Crystal & Space group & Case & Functional & Remark & Magnetic moment [μB/atom] & experiment \\
\hline
orthorhombic SrY$_2$CoO$_5$ & Immm & ferromagnetic order & r2SCAN meta-GGA & - & 0.2 & - \\
orthorhombic Fe$_3$Ni$_2$ & Fmmm & +1% (001) biaxial strain, out-of-plane dimension fixed & LDA (VWN) & - & 1.6 & unstrained Fe0.6Ni0.4 (alloy, Fm-3m): saturation moment per atom = 1.8 μB (experimental value quoted from Swartzendruber et al.) \\
orthorhombic MnCoP & Pnma & -0.5% (100) biaxial strain & DFT (PBEsol) & - & 1.0 & unstrained MnCoP (Pnma): saturation moment per atom = 1.01 μB (powder, magnetization) \\
Mn2Cu3 & C2/m & +3% biaxial strain in the (001) plane & DFT (PBEsol) & - & 1.3 & - \\
H2FeO2 & P-3m1 & - & rVV10 & - & 0.8 & - \\
orthorhombic Zn$_2$NbVO$_7$ & Ima2 & - & PBE+U & - & 0.0 & - \\
TaMoCo6 & P4/mmm & - & RPBE & - & 0.2 & - \\
monoclinic MnSiCO & Cm & +1.5% (001) biaxial strain, out-of-plane dimension fixed & DFT (PBE) & - & 0.0 & - \\
tetragonal MnFeNi$_6$ & P4/mmm & - & PW91 & - & 1.3 & - \\
orthorhombic Sc$_3$FeC$_4$ & Immm & - & optB86b-vdW & - & 0.1 & - \\
tetragonal Co$_3$Ir & P4/mmm & - & vdW-DF-cx & - & 1.0 & - \\
cubic V$_4$GeS$_8$ & - & - & HSE06 hybrid DFT & - & 0.4 & - \\
MnIrGe & Pnma & - & DFT (PBE) & - & 1.2 & - \\
GdInN2 & R-3m & +2% biaxial strain in the (0001) plane & r2SCAN meta-GGA & - & 1.8 & - \\
tetragonal PtFeCo$_3$Ni$_3$ & P4mm & - & DFT (PBE) & - & 1.3 & - \\
hexagonal CoNi$_3$ & P6$_3$/mmc & - & r2SCAN meta-GGA & - & 1.0 & Co0.25Ni0.75 (alloy, Fm-3m): saturation moment per atom = 0.89 μB \\
tetragonal Fe & I4/mmm & -3.6% (110) biaxial strain & AM05 & - & 0.0 & Fe (bct, I4/mmm): saturation moment per atom = 2.2 μB (40 K, 0.8 nm film on MgO(001), Au capped, polarised neutron reflection) \\
MnFePdNi & Cmmm & at 1.5 GPa & r2SCAN meta-GGA & - & 1.6 & - \\
rock-salt MnS & Fm-3m & on the lattice of CdS & r2SCAN meta-GGA & - & 2.5 & - \\
orthorhombic ScCrH$_2$ & Pmmm & same cell size and shape as ScVH$_2$ & DFT-LDA & - & 0.5 & - \\
tetragonal SnRuSr2O6 & I4/m & +2.4% uniaxial strain along [100] & vdW-DF-C09 & not the ground state & 0.2 & - \\
Ag4FeO3 & Cc & - & r2SCAN meta-GGA & - & 0.0 & - \\
CoFe & P-6m2 & - & r2SCAN meta-GGA & - & 2.3 & CoFe (ordered CsCl type, Pm-3m): saturation moment per atom = 2.5 μB (298 K, atomically ordered, approximate value) \\
hexagonal Cr$_3$O$_2$Se & P$\bar{6}$m2 & external pressure of 5 GPa & DFT (PBEsol) & doubtful & 1.1 & - \\
hexagonal Cr$_6$InP$_4$ & P$\bar{6}$m2 & - & DFT (PBE) & - & 0.2 & - \\
Li8VO6 & R-3 & -1% biaxial strain in the (0001) plane & DFT (PBE) & - & 0.1 & - \\
tetragonal FePt$_4$Ni$_3$ & P4mm & - & DFT (PBE) & - & 0.8 & - \\
rhombohedral BiFeS$_3$ & R3m & - & DFT (PBE) & doubtful & 0.5 & - \\
orthorhombic Nb$_2$WVO$_8$ & Cmm2 & - & DFT (PBEsol) & - & 0.2 & - \\
CoTe & P63/mmc & on the lattice of CrTe & DFT (PBEsol) & - & 0.4 & - \\
orthorhombic FeNi$_2$ & Fmmm & - & DFT-LDA & - & 1.3 & FeNi2 (alloy, Fm-3m): saturation moment per atom = 1.444 μB (2 K, SQUID) \\
tetragonal Ag$_2$MnGeS$_4$ & I$\bar{4}$2m & - & DFT (PBE) & not the ground state & 0.6 & - \\